Crystal	Symmetry	Functional	Remark	Result	experimental value
Ni3Cu	#166	r2SCAN meta-GGA	-	cell volume per atom 11 Å³/atom	-
Cu5Te3	R-3m	rev-vdW-DF2	-	magnetization M 0.0 μB per atom	-
CdNpF6	#225	r2SCAN meta-GGA	-	cell volume per atom 21 Å³/atom	-
Co4Mn5S8Cl2	#115	r2SCAN+rVV10	-	cell volume per atom 20 Å³/atom	-
Fe2Cr3O8	#186	r2SCAN+U	-	theoretical band gap 0.1 eV	-
Ta2ReB3	Cmcm	DFT (PBE)	-	mass density 14.77 g/cc; energy relative to competing phases 73 meV atom⁻¹; E_coh 7.74 eV per atom; total DOS at the Fermi energy 0.31 per eV per atom	-
matlockite-type EuBrF	-	r2SCAN meta-GGA	-	cell volume per atom 22 Å³/atom	-
Na4ScO2F3	P63mc	r2SCAN meta-GGA	-	theoretical band gap 4.8 eV	-
Ba2CuIrO6	#139	r2SCAN meta-GGA	-	magnetization M 0.0 μB per atom	-
Cs2WF6	#12	DFT (PBE)	-	theoretical lowest direct bandgap 0.20 eV	-
orthorhombic DyAlO3	-	HSE06 hybrid DFT	4f levels left out	theoretical lowest direct bandgap 7.50 eV	-
FeGa2O3(PO4)	#8	r2SCAN+U	-	cell volume per atom 11 Å³/atom	-
H2SCl2O4	Cm	r2SCAN+D4	-	mass density 2.15 g/cc	-
Rb2Pb3O7	#12	r2SCAN+rVV10	-	magnetization M 0.0 μB per atom	-
AgVF6	#148	r2SCAN+U	-	mass density 4.06 g/cc; energy relative to competing phases -51 meV atom⁻¹	-
UWCN	#62	r2SCAN meta-GGA	-	cell volume per atom 12 Å³/atom	-
Na6O2Se	#225	r2SCAN meta-GGA	-	mass density 2.24 g/cc; energy relative to competing phases 93 meV atom⁻¹; E_coh 2.86 eV per atom	-
TmCuS2	#62	r2SCAN meta-GGA	4f moments left out	magnetization M 0.0 μB per atom	-
Sr2Co2O5	#55	r2SCAN+U	-	cell volume per atom 13 Å³/atom	Sr2Co2O5 (Ima2): volume 13.36 Å³/atom (diffraction)
Sr5NbN5	#57	HSE06 hybrid DFT	-	theoretical band gap 2.2 eV	-
HgAsO3	#162	r2SCAN meta-GGA	-	enthalpy of formation -1.1 eV per atom	-
SrCuAs2	#129	DFT (PBE)	-	cell volume per atom 22 Å³/atom	-
UNBr	#129	HSE06+D3	-	cell volume per atom 19 Å³/atom	volume 20.61 Å³/atom (diffraction)
LaMnO4(OH)2	#22	r2SCAN meta-GGA	-	cell volume per atom 13 Å³/atom	-